First-principles data

Calculations on pyrochroite H2MnO2 with HSE (remark: not the ground state) yield a calculated band gap of 2.81 eV.

With r²SCAN, we obtain for L12 LuAl3 (on the lattice of LuGa3) (remark: doubtful) a Fermi-surface average of v_F of 8.160 10⁵ m/s.

With MACE-MPA-0 (machine-learned potential), we obtain for the gallium aluminum nitride GaAl2N3 [P3m1] a V/N of 11.0 Å^3/atom.

With GGA-PBE, we obtain for PtNi2 [Cmcm] a total magnetic moment per atom of 0.54 μ_B/atom.

With optB86b-vdW, we obtain for TcO2 [P42/mnm] a V/N of 10.6 Å^3/atom.

Calculations on the barium zirconium vanadium oxide Ba5ZrV4O15 [P1] with r²SCAN yield a calculated lowest unoccupied minus highest occupied band energy on the Brillouin-zone sampling grid (can exceed the band gap, 0 if smaller than 0.1 eV) of 0.21 eV.

With revPBE+D3(BJ), we obtain for BiSbSe2Te [C2/m] a calculated min. direct gap of 0.326 eV. In the lab, BiSbSe2Te (tetradymite solid solution, R-3m) shows a band gap of 0.3 eV (77 K, scanning tunneling spectroscopy).

With PET-OMAD-S (machine-learned potential), we obtain for Sc4In3N7 [R-3m] (R-3m order with 14% unlike pairs) a V/N of 11.7 Å^3/atom.

With PBE+D3(BJ), we obtain for CdI2-type titanium(IV) telluride an average DOS within approximately ±0.2 eV of the Fermi level of 0.474 states/eV per atom and a Fermi-surface average of v_F of 4.580 10⁵ m/s.

Calculations on Li2Ni3O3F2 [I4/mmm] with r²SCAN yield a highest spin magnetic moment among all atomic sites of 1.610 Bohr magnetons.

With AM05, we obtain for Mn2SiO4 (dimanganese silicate) [Fd-3m] (remark: not the ground state; doubtful: it includes the strain energy of another functional's geometry) a formation enthalpy of -1.79 eV atom⁻¹. In experiments on Mn2SiO4 (Pnma), the formation enthalpy is -1730.5 kJ/mol (298 K).

With HSE06@PBE, we obtain for GeSiO4 [Cmmm] (+2% uniaxial strain along [100]) a calculated min. direct gap of 4.531 eV.

With GLLB-SC, we obtain for the lithium bismuth niobium oxide Li2BiNbO6 [R3] (+0.5% uniaxial strain along [0001]) (remark: doubtful) a directionally averaged hole effective mass (harmonic mean) of 2.953 m_0.

With PET-OMat-S (machine-learned potential), we obtain for MnFe3 [P4/mmm] (+3% biaxial strain in the (100) plane) a V/N of 11.5 Å^3/atom.

Calculations on wurtzite cadmium monoxide [P6_3mc] with GGA-PBE yield a volumetric mass density of 6.235 g/cm^3, a mean NN distance of 2.228 Å, a unit-cell edge length a of 3.683 Å, a cell length c of 5.824 Å and a minimum nearest-neighbour distance for Cd of 2.228 Å. Measurements on CdO (rock-salt, Fm-3m) find a density of 8.15 g/cm³.

With MACE-MPA-0 (machine-learned potential), we obtain for cubic Laves phase LaNi2 (+1.5% biaxial strain in the (111) plane) an energy relative to the unstrained structure of 3.165 meV atom⁻¹ and a mean in-plane normal stress in the tension-positive convention of 1.981 GPa.